| formula | symmetry | system | method | remark | result | observed |
|---|---|---|---|---|---|---|
| BTe | No. 164 | - | HSE06+D3 | - | mean atomic volume 20 Å3/atom | - |
| rocksalt calcium polonide | - | - | r2SCAN+rVV10 | - | mean atomic volume 34 Å3/atom | - |
| Ge2SeS | Pmc21 | temperature: 600, carriers: holes, doping: 19 | phonons at Γ and the response to a field (r2SCAN+rVV10) | - | static relative permittivity supplied to AMSET 19.4; effective polar phonon frequency in energy units 28 meV | - |
| AlGa3Cd4Ag4Te6Se6 | No. 1 | - | r2SCAN | - | ΔEf -0.5 eV atom⁻¹ | - |
| MnB | I41/amd | - | r2SCAN | - | net spin moment 1.1 Bohr magnetons per atom | MnB (Pnma): saturation moment per atom = 0.9182 μB (powder, magnetometry) |
| ordered Cd0.5Zn0.5Sb | No. 14 | - | HSE06 | - | theoretical smallest direct band-gap energy Eg,dir 0.62 eV | - |
| BiCu3S4 (bismuth copper sulfide) | No. 31 | - | r2SCAN | - | square root of the Fermi-surface average of v_F² 2.13 10⁵ m/s; Drude plasma frequency for E ∥ a 1.90 eV; plasma frequency ωp along b 1.90 eV; ħω_p,c 2.55 eV | - |
| SnBe2GeP4 (101) | No. 82 | - | r2SCAN | - | surface energy 1.1 J m-2 | - |
| TiPtSi | F-43m | temperature: 300 | Boltzmann equation in PET-OMat, on a structure that the potential relaxed and DFT didn't | - | MLIP-BTE fraction of phonon thermal conductivity arising from intermode tunneling at 300 K 0.84 %; fractional four-phonon scattering rate Γ4/Γ_tot of heat-carrying phonons at 300 K from the Boltzmann transport equation (BTE) using an ML interatomic potential 3.6 %; MFP below which phonons contribute 50% of κ_lat at 300 K (ML potential, BTE) 92.8 nm; BTE-calculated a-axis lattice thermal conductivity κL at T = 300 K using a machine learning potential (MLP) 25.94 W/(m K); MLIP-BTE κl ∥ b at 300 K 25.94 W/(m K); c-axis phonon thermal conductivity κph at T = 300 K (Boltzmann transport equation, MLFF) 25.94 W/(m K) | - |
| In7As5S3 | Cm | temperature: 300, grain: 50 | Boltzmann equation in PET-MAD, on a structure that the potential relaxed and DFT didn't | - | average κL at 300 K (MLIP, BTE) 6.83 W/(m K); κL along the highest-κL direction (BTE, MLIP, 300 K) 7.41 W/(m K); Boltzmann-transport lattice thermal conductivity κl along the poorest-conducting direction at 300 K from a machine-learned force field 5.72 W/(m K); ratio of largest to smallest principal lattice thermal conductivity at 300 K from the phonon Boltzmann equation with a machine-learnt potential 1.30; directionally averaged lattice thermal conductivity κL of the isotopically pure crystal at 300 K from the phonon BTE with an ML potential 6.84 W/(m K); mean frequency-normalised phonon linewidth at 300 K from MLIP-based Boltzmann transport 1.33 % | - |
| weberite-type U2Ba2O7 | - | temperature: 600 | Boltzmann equation in r2SCAN+U | - | average frequency-normalised phonon broadening at 600 K from r2SCAN+U Boltzmann transport calculations 9.50 % | - |
| ZnPtO2 (zinc platinum oxide) | No. 115 | - | HSE06 | - | net spin moment 0.0 Bohr magnetons per atom | - |
| YCu2Ge2 (yttrium copper germanide) | No. 139 | - | r2SCAN | - | net spin moment 0.0 Bohr magnetons per atom | - |
| MgAs2O6 | No. 162 | temperature: 300, grain: 20 | r2SCAN | - | lattice thermal conductivity along the most conductive direction at 300 K (BTE, r2SCAN) 24.83 W/(m K); lattice contribution to the thermal conductivity at 300 K (directional average, single isotope per element, r2SCAN + BTE) 19.83 W/(m K); 4ph scattering rate Γ_4ph normalised by the total rate for heat-carrying modes at 300 K (BTE with r2SCAN force constants) 4.0 %; r2SCAN BTE mean free path Λ50 at 50% thermal conductivity accumulation at 300 K 45.2 nm; lattice thermal conductivity along the a axis at 300 K from the Boltzmann transport equation with r2SCAN 24.83 W/(m K); lattice thermal cond. κ_latt ∥ b (T = 300 K, r2SCAN, Boltzmann eq.) 24.83 W/(m K) | - |
| Ti2BeB2O8 | No. 121 | - | r2SCAN+U | - | K0 237 GPa | - |
| Co3Ac5NbO13 (cobalt actinium niobium oxide) | No. 4 | temperature: 300 | Boltzmann equation in PET-OMat, on a structure that the potential relaxed and DFT didn't | - | MLIP-BTE fraction of phonon thermal conductivity arising from intermode tunneling at 300 K 62.42 %; fractional four-phonon scattering rate Γ4/Γ_tot of heat-carrying phonons at 300 K from the Boltzmann transport equation (BTE) using an ML interatomic potential 9.5 %; MFP below which phonons contribute 50% of κ_lat at 300 K (ML potential, BTE) 4.2 nm; BTE-calculated a-axis lattice thermal conductivity κL at T = 300 K using a machine learning potential (MLP) 1.11 W/(m K); MLIP-BTE κl ∥ b at 300 K 1.05 W/(m K); c-axis phonon thermal conductivity κph at T = 300 K (Boltzmann transport equation, MLFF) 0.95 W/(m K) | - |
| TaFeBiNaO6 | No. 146 | - | r2SCAN+U | - | mean atomic volume 12 Å3/atom | - |
| yttrium metaborate | No. 146 | - | HSE06 | - | theoretical smallest direct band-gap energy Eg,dir 6.91 eV; theoretical band gap with SOC 6.79 eV; density 4.48 g/cc; formation energy ΔEcp relative to the most competing phases 76 meV atom⁻¹ | - |
| Sb4O4BrF3 | P21/m | - | r2SCAN+rVV10 | - | mean atomic volume 18 Å3/atom | - |
| CaBi2O6 (calcium bismuth oxide) | No. 162 | - | DD-r2SCANH with spin-orbit coupling | - | difference between the lowest direct and fundamental band gaps (E_dir − Eg) in DD-r2SCANH 0.19 eV | - |
| NiPtS2 (nickel platinum sulfide) | No. 53 | (010) surface plane, spin-restricted | r2SCAN | may be polar | surface energy 1.3 J m-2 | - |
| ε-SnAg3 | - | - | the Boltzmann equation for a metal (r2SCAN, scaled by Ziman's formula, with PBEsol's spin-orbit correction) | - | ρph(77 K) from Ziman's formula (r2SCAN, with any SOC correction) 2.14 μΩ-cm | - |
| K4ZnGa12P10 | I-43m | - | HSE06 | - | theoretical smallest direct band-gap energy Eg,dir 1.78 eV | - |
| ordered MgSe0.5S0.5 | No. 166 | - | HSE06 with spin-orbit coupling where it matters, at 300 K | - | conduction-band DOS effective mass from HSE06 1.32 m0 | - |
| TlGa5Te8 | I-4m2 | (100) surface | r2SCAN+rVV10 | - | surface energy 0.4 J m-2 | - |
| SrCa2PbTe4 (strontium calcium lead telluride) | No. 123 | - | r2SCAN+rVV10 | - | net spin moment 0.0 Bohr magnetons per atom | - |
| LaBaTlSi3O9 | No. 2 | - | r2SCAN | - | density 5.16 g/cc; formation energy ΔEcp relative to the most competing phases 11 meV atom⁻¹; E_coh per atom 6.23 eV atom⁻¹ | - |
| Be2Ge3O8 | P21/c | temperature: 300 | Boltzmann equation in r2SCAN | - | r2SCAN direction-averaged lattice thermal conductivity κL at 300 K 13.1 W/(m K); κ_lat along the lowest-conductivity axis (T = 300 K, BTE, r²SCAN) 10.87 W/(m K); highest-to-lowest directional ratio of lattice thermal conductivity κl at 300 K obtained by solving the BTE with r2SCAN force constants 1.43; r2SCAN BTE mode-averaged phonon linewidth normalized by frequency at 300 K 1.30 %; ratio of coherence conductivity κc to total lattice thermal conductivity κL at 300 K (BTE with the r2SCAN functional) 4.00 % | - |
| CaHf6TiCo6PtSb7As | R3m | temperature: 300 | Boltzmann equation in PET-MAD, on a structure that the potential relaxed and DFT didn't | - | MLIP-BTE fraction of phonon thermal conductivity arising from intermode tunneling at 300 K 3.68 %; fractional four-phonon scattering rate Γ4/Γ_tot of heat-carrying phonons at 300 K from the Boltzmann transport equation (BTE) using an ML interatomic potential 2.9 %; MFP below which phonons contribute 50% of κ_lat at 300 K (ML potential, BTE) 39.6 nm; BTE-calculated a-axis lattice thermal conductivity κL at T = 300 K using a machine learning potential (MLP) 6.42 W/(m K); MLIP-BTE κl ∥ b at 300 K 6.42 W/(m K); c-axis phonon thermal conductivity κph at T = 300 K (Boltzmann transport equation, MLFF) 2.06 W/(m K) | - |
| SrCu2Sn2Te4 | Cm | (010) surface | r2SCAN+rVV10 | - | surface energy 0.5 J m-2 | - |
| HfSnSe4 (hafnium tin selenide) | No. 13 | - | r2SCAN+rVV10 | - | ΔEf -0.9 eV atom⁻¹ | - |
| Cs2K3O (cesium potassium oxide) | No. 71 | - | PBEsol | - | theoretical band-gap energy 0.0 eV | - |